Computed values

| compound | symmetry | system | experimental value | theory | remark | result |
|---|---|---|---|---|---|---|
| rhombohedral Cu1 Fe5 Se6 | No. 148 | - | - | PBE | - | net magnetization 0.84 Bohr magnetons per atom |
| YSc4InN6 | C2/m | - | - | LAK | doubtful | electron effective mass 0.42 m_0 |
| monoclinic Cd1 Hg1 S1 Te1 | No. 3 | (100) biaxial strain, ε = +3% | - | HSE06@PBE | - | calculated bandgap 0.88 eV |
| hexagonal Al3 N8 P3 | No. 174 | - | - | LDA | - | formation energy -1.01 eV/atom |
| rhombohedral Co3 Cr1 Si4 | No. 146 | - | - | r2SCAN | - | calculated bandgap 0.00 eV |
| 4H-Ag | P63/mmc | started as P63/mmc | volume 18.04 Å³/atom (diffraction) | EAM (force field) | - | cell volume per atom 17.1 Å^3/atom |
| 1T-PtTe₂ | - | - | density 10.16 g/cm³ (moncheite), a = 4.01, c = 5.201 Å (CdI2 type) | PBE+D3(BJ) | - | mass per unit volume 10.35 g/cc; mean nearest-neighbour distance 2.705 Å; lattice parameter a 4.052 Å; lattice parameter c 5.081 Å; avg. NN distance at the Te site (3 neighbors) 2.705 Å |
| monoclinic Ge2 Si1 | No. 12 | (001) biaxial strain, ε = +0.5% | - | PBEsol | - | lowest zone-centre optic mode frequency (negative when imaginary) 82.83 cm-1 |